Simulation summary

Calculations on TiNb₃C₂P₂ in P3m1, No. 156 with PET-MAD-S 1.6 (machine-learned potential) yield a volume of 13.4 Å^3/atom.
Calculations on In6P3BiSb2 in P3m1 with PBEsol yield a volume of 30.3 Å^3/atom.
Calculations on C15 Laves phase BaPt₂ with r2SCAN yield a volume of 21.3 Å^3/atom.
Calculations on KZnHgAlS₄ in C2, No. 5 with PET-MAD-S 1.6 (machine-learned potential) yield a volume of 23.8 Å^3/atom.
Calculations on K₂PdH₂ in I4/mmm, No. 139 with PBEsol yield a volume of 20.1 Å^3/atom.
With r2SCAN, we obtain for AgZnAsO₄ in I4̄, No. 82 ((001) plane strained biaxially by +1.5%) a volume of 14.5 Å^3/atom.
Calculations on BeCd₃Te₄ in P3m1, No. 156 with PBEsol yield a volume of 31.1 Å^3/atom.
With BEEF-vdW, we obtain for Sc₃AsS₂ in P3̄m1, No. 164 a volume of 18.9 Å^3/atom.
Calculations on Ba₂CaH₆ in P3̄m1, No. 164 with TM yield a volume of 15.7 Å^3/atom.
With AM05, we obtain for RbInS₂ in R3̄m, No. 166 a volume of 25.4 Å^3/atom. Experiment gives RbInS2 (C2/c) a volume of 29.33 Å³/atom (diffraction).
With SCAN+rVV10, we obtain for pyrochlore Lu₂Hf₂O₇ a volume of 12.4 Å^3/atom.
With SevenNet-0 (machine-learned potential), we obtain for CuAlSn₂O₆ in R3, No. 146 a volume of 11.3 Å^3/atom.
Calculations on RhCd₂Zn₃ in P4/mmm, No. 123 with PBEsol yield a volume of 15.9 Å^3/atom.
With PBEsol, we obtain for Fe₇Mn in Im3̄m, No. 229 a volume of 10.8 Å^3/atom.
With PET-OMAD-S (machine-learned potential), we obtain for YCu₂Sn in Fm3̄m, No. 225 a volume of 17.5 Å^3/atom.
With PBEsol, we obtain for Mn₇S₃Te₄ in Imm2, No. 44 (remark: not the ground state) a volume of 25.4 Å^3/atom.